At the DFT (PBEsol) level, TiSnSe4 (Imma, No. 74) ((001) in-plane biaxial strain of -0.75%) shows an a-axis lattice constant of 6.961 Å, a unit-cell parameter b of 7.623 Å, a c of 10.80 Å, a crystallographic density Dx of 5.593 g/cm3, a ⟨dNN⟩ of 2.581 Å and a shortest Sn–neighbor distance in the first coordination shell of 2.697 Å.

According to DFT-LDA, Sr3W2O9 (R-3c, No. 167) has an a-axis lattice constant of 9.617 Å, a c of 13.27 Å, a crystallographic density Dx of 7.263 g/cm3 and a ⟨dNN⟩ of 2.046 Å.

According to r2SCAN meta-GGA, W5Mo2N7 (P-6m2) has an a-axis lattice constant of 2.861 Å, a c of 20.21 Å, a crystallographic density Dx of 14.01 g/cm3, a ⟨dNN⟩ of 2.171 Å, a shortest N–neighbor distance in the first coordination shell of 2.142 Å and a maximum first-shell bond length around nitrogen of 2.250 Å.

At the DFT (PBE) level, Si5C3Ge2 (I-4m2, No. 119) (P = 6 GPa) shows an a-axis lattice constant of 3.317 Å, a c of 24.66 Å, a crystallographic density Dx of 3.938 g/cm3, a ⟨dNN⟩ of 2.034 Å, a shortest C–neighbor distance in the first coordination shell of 1.929 Å and a maximum first-shell bond length around carbon of 1.944 Å.

Experiment gives Be4TeO7 (cubic, F-43m) at ambient pressure a = 7.577 Å (neutron powder diffraction) and a density of 4.2 g/cm³ (powder, measured density). According to DFT (PBEsol), Be4TeO7 (F-43m, No. 216) (P = 12 GPa) has an a-axis lattice constant of 7.465 Å, a crystallographic density Dx of 4.401 g/cm3, a ⟨dNN⟩ of 1.624 Å, a shortest Te–neighbor distance in the first coordination shell of 1.903 Å, a maximum first-shell bond length around tellurium of 1.903 Å and a ΔV/V0 of -5.412 %.

According to PBE+D3(BJ), NbW3Se5Te3 (Cm, No. 8) has an a-axis lattice constant of 26.65 Å, a unit-cell parameter b of 3.399 Å, a c of 5.887 Å, a crystallographic density Dx of 9.081 g/cm3, a ⟨dNN⟩ of 2.590 Å and an angle β between the conventional lattice vectors a and c of 102.8 °.

Measurements on unstrained MgGeN2 (Pna21) find a density of 4.41 g/cm³ (X-ray density, X-ray powder diffraction). At the DFT (PBEsol) level, magnesium germanium nitride (R-3m, No. 166) ((0001) in-plane biaxial strain of +2%) shows an a-axis lattice constant of 3.024 Å, a c of 14.85 Å, a crystallographic density Dx of 5.295 g/cm3, a ⟨dNN⟩ of 2.104 Å, a shortest N–neighbor distance in the first coordination shell of 2.065 Å and a maximum first-shell bond length around nitrogen of 2.220 Å.

According to DFT (PBEsol), KCo2SbAs (I4mm, No. 107) (-2.25% uniaxial strain parallel to [001]) has an a-axis lattice constant of 3.810 Å, a c of 13.95 Å, a crystallographic density Dx of 5.798 g/cm3, a ⟨dNN⟩ of 2.520 Å, a shortest Sb–neighbor distance in the first coordination shell of 2.467 Å and a maximum first-shell bond length around antimony of 2.467 Å.

According to DFT (PBE), InGa5N6 (R3) (+0.8% biaxial strain in the (11-20) plane) has an a-axis lattice constant of 5.709 Å, a c of 16.12 Å, a crystallographic density Dx of 6.033 g/cm3, a ⟨dNN⟩ of 1.989 Å, a shortest In–neighbor distance in the first coordination shell of 2.149 Å and a maximum first-shell bond length around indium of 2.156 Å.

According to DFT (PBE), InVC2 (P3m1, No. 156) (P3m1 configuration, 20% heteroatomic pairs) has an a-axis lattice constant of 3.509 Å, a c of 10.53 Å, a crystallographic density Dx of 5.612 g/cm3 and a ⟨dNN⟩ of 1.999 Å.

At the r²SCAN+D3(BJ) level, WMoSe3Te (P3m1) (-1.2% biaxial strain in the (0001) plane) shows an a-axis lattice constant of 3.316 Å, a c of 26.78 Å, a crystallographic density Dx of 8.390 g/cm3, a ⟨dNN⟩ of 2.556 Å, a shortest Mo–neighbor distance in the first coordination shell of 2.520 Å and a maximum first-shell bond length around molybdenum of 2.693 Å.

According to PBE+D3(BJ), TaMo3S8 (Imm2, No. 44) (+1% uniaxial strain parallel to [001]) has an a-axis lattice constant of 3.184 Å, a unit-cell parameter b of 23.86 Å, a c of 5.585 Å, a crystallographic density Dx of 5.676 g/cm3, a ⟨dNN⟩ of 2.411 Å and a shortest S–neighbor distance in the first coordination shell of 2.407 Å.

According to DFT (PBEsol), zinc germanium nitride (R-3m, No. 166) ((10-10) in-plane biaxial strain of +1.5%) has an a-axis lattice constant of 2.950 Å, a c of 15.30 Å, a crystallographic density Dx of 7.095 g/cm3, a ⟨dNN⟩ of 2.064 Å, a shortest N–neighbor distance in the first coordination shell of 2.025 Å and a maximum first-shell bond length around nitrogen of 2.265 Å.

Measurements on YNi2Al3 (P6/mmm) find a = 9.02, c = 4.07 Å (HoNi2.6Ga2.4 type). According to DFT (PBEsol), YNi2Al3 (P6/mmm) has an a-axis lattice constant of 8.942 Å, a c of 4.037 Å, a crystallographic density Dx of 5.118 g/cm3 and a ⟨dNN⟩ of 2.559 Å.

At the DFT (PBEsol) level, Cd7HgS8 (Cm, No. 8) ((010) in-plane biaxial strain of +2%) shows an a-axis lattice constant of 13.73 Å, a unit-cell parameter b of 8.085 Å, a c of 7.303 Å, a crystallographic density Dx of 5.095 g/cm3, a ⟨dNN⟩ of 2.539 Å and a shortest Hg–neighbor distance in the first coordination shell of 2.561 Å.

In experiments on EuAuIn (Pnma), a = 7.552, b = 4.722, c = 8.423 Å (diffraction, on the paper's own axes). According to PBE+U, EuAuIn (Pnma, No. 62) has an a-axis lattice constant of 7.701 Å, a unit-cell parameter b of 4.761 Å and a c of 8.661 Å.

According to PBE+U, CsCoB3F12 (Cm, No. 8) has an a-axis lattice constant of 8.465 Å, a unit-cell parameter b of 9.538 Å, a c of 6.493 Å and an angle β between the conventional lattice vectors a and c of 90.30 °.

According to PBE+U, K2Ti6V2O17 (C2/m, No. 12) has an a-axis lattice constant of 15.88 Å, a unit-cell parameter b of 3.831 Å, a c of 12.12 Å and an angle β between the conventional lattice vectors a and c of 97.30 °.

According to PBE+D3(BJ), InGaSe2 (P-6m2, No. 187) has an a-axis lattice constant of 3.900 Å, a c of 16.23 Å, a crystallographic density Dx of 5.319 g/cm3 and a ⟨dNN⟩ of 2.557 Å.

According to DFT (PBE), MgCdZn2Te4 (Pm, No. 6) ((001) in-plane biaxial strain of -2.25%) has an a-axis lattice constant of 6.218 Å, a unit-cell parameter b of 4.392 Å, a c of 9.215 Å, a crystallographic density Dx of 5.132 g/cm3, a ⟨dNN⟩ of 2.698 Å and a shortest Zn–neighbor distance in the first coordination shell of 2.665 Å.

In experiments on MgCl2 (P-3m1), a = 3.641, c = 5.927 Å (diffraction). In experiments on MgCl2 (hexagonal, R-3m), the density is 2320 kg/m³, or 2.32 g/cm³ (298 K). At the r²SCAN+D3(BJ) level, beta-MgCl2 (P-3m1) shows an a-axis lattice constant of 3.620 Å, a crystallographic density Dx of 2.390 g/cm3, a ⟨dNN⟩ of 2.497 Å, a shortest Cl–neighbor distance in the first coordination shell of 2.497 Å and a maximum first-shell bond length around chlorine of 2.497 Å.

As measured, NaMnO2 (β, Pmmn) has a density of 4.2 g/cm³. At the DFT (PBE) level, sodium manganese dioxide (P-1, No. 2) shows an a-axis lattice constant of 2.859 Å, a unit-cell parameter b of 3.256 Å, a c of 5.578 Å, a crystallographic density Dx of 4.058 g/cm3 and a ⟨dNN⟩ of 2.034 Å.

At the r²SCAN+D3(BJ) level, ZrSnSe4 (C2/m, No. 12) (+2% uniaxial strain parallel to [001]) shows an a-axis lattice constant of 13.90 Å, a unit-cell parameter b of 3.780 Å, a c of 6.822 Å, a crystallographic density Dx of 5.530 g/cm3, a ⟨dNN⟩ of 2.690 Å and a shortest Se–neighbor distance in the first coordination shell of 2.684 Å.

According to DFT (PBEsol), GaAl2Sb3 (I-4m2) (+1% uniaxial strain along [001]) has an a-axis lattice constant of 4.341 Å, a c of 18.59 Å, a crystallographic density Dx of 4.636 g/cm3, a ⟨dNN⟩ of 2.664 Å, a shortest Al–neighbor distance in the first coordination shell of 2.670 Å and a maximum first-shell bond length around aluminum of 2.672 Å.